Crystal & Symmetry & System & Method & Remark & Result & expt. \\
\hline
Ta4AlC3 & P63/mmc & - & B3LYP & - & elastic constant C33 361 GPa; elastic constant C44 172 GPa; elastic constant C66 139 GPa & - \\
YAl$_2$ & Fd$\bar{3}$m & - & PBEsol & - & volume 19.8 Å³/atom & - \\
Ti$_2$InC MAX phase & - & - & HSE06+D3 & the same as without the splitting, since it is a metal in HSE06+D3 & highest phonon at Γ with LO-TO splitting 687 cm⁻¹ & - \\
GdB$_6$ & Pm$\bar{3}$m & - & vdW-DF-cx & - & formation energy -0.47 eV/atom & - \\
rock-salt CsF & - & - & rVV10 & - & lattice constant a 5.989 Å & a = 6.01 Å (rock-salt, 298 K) \\
K$_2$Mo$_3$O$_{10}$ & C2/c & - & r²SCAN0 & of the electrons alone, at long wavelengths & refractive index 1.71; birefringence 0.0692 & - \\
spinel MnFe$_2$O$_4$ & Fd$\bar{3}$m & - & PBE+D3 & D3 may have made this false & isotropic shear modulus 48.5 GPa; isotropic Young's modulus 132 GPa; isotropic Poisson's ratio 0.360; elastic constant C11 200 GPa; elastic constant C12 136 GPa; elastic constant C13 136 GPa & - \\
β-PbO2 & P42/mnm & - & rev-vdW-DF2 & - & formation energy -0.91 eV/atom & formation enthalpy -276.6 kJ/mol (β, tetragonal, 298 K) \\
A15 V3Ge & Pm-3n & - & PBE & - & bulk modulus 185 GPa & bulk modulus 176.7 GPa (A15, 4 K, adiabatic) \\
PbB$_4$O$_7$ & Pmn2$_1$ & - & B3LYP & - & calculated band gap 6.00 eV & - \\
alpha-As$_2$Te$_3$ & C2/m & - & BLYP & it relaxed far from the starting structure & volume 65.6 Å³/atom & volume 28.35 Å³/atom (300 K, diffraction) \\
UAs$_2$ & P4/nmm & - & SCAN & - & lattice constant a 3.921 Å; lattice constant c 8.054 Å & a = 3.954, c = 8.116 Å (Cu2Sb type (C38), X-ray powder diffraction) \\
ZnWO$_4$ & P2/c & - & r²SCAN0 & - & static dielectric constant 16.6 & static permittivity 16.6 \\
CaB$_6$ & Pm$\bar{3}$m & - & BLYP & - & lattice constant a 4.165 Å & a = 4.15 Å (CaB6 type (D21)) \\
rock-salt NaF & Fm$\bar{3}$m & on the r2SCAN+rVV10 structure & r²SCAN & of the electrons alone, at long wavelengths & refractive index 1.35; birefringence 0.000 & refractive index 1.328 (villiaumite, cubic, at 589 nm, approximate value) \\
GdCd$_4$O(BO$_3$)$_3$ & Cm & - & r²SCAN+D3 & - & formation energy -2.25 eV/atom & - \\
LuSi & Cmcm & - & PBE0 & - & formation energy -0.82 eV/atom & - \\
double perovskite Ba$_2$GdNbO$_6$ & I4/m & - & RPBE & of the electrons alone, at long wavelengths & refractive index 2.22; birefringence 0.0196 & - \\
CsCl-type CsBr & Pm-3m & - & PET-MAD, harmonic, on a structure that the potential relaxed and DFT didn't & without LO-TO splitting & highest zone-center phonon frequency 71 cm-1 & highest zone-centre phonon 76.39 cm⁻¹ (measured phonon dispersion) \\
Lu & P6$_3$/mmc & - & r²SCAN & - & net magnetic moment 0.58 μB/atom & - \\
marcasite CrSb$_2$ & - & - & PBEsol & - & volume 21.9 Å³/atom & volume 22.59 Å³/atom (diffraction) \\
3R-LaCuO$_2$ & - & - & PBEsol & - & lattice constant a 3.824 Å; lattice constant c 16.756 Å & a = 3.83, c = 17.1 Å (diffraction) \\
Ni$_3$S$_4$ & Fd$\bar{3}$m & - & HSE06+D3 & D3 may have made this false & volume 15.5 Å³/atom & volume 15.10 Å³/atom (diffraction) \\
URu2Si2 & I4/mmm, no. 139 & - & vdW-DF2 & - & net magnetic moment 0.46 μB/atom & - \\